Experimentally, Cu (Fm-3m) at ambient pressure has a volume of 11.58 Å³/atom (diffraction). At the PET-OMAD-S (machine-learned potential) level, fcc Cu (pressure: 4.5 GPa) shows a volume per atom of 11.0 Å^3/atom.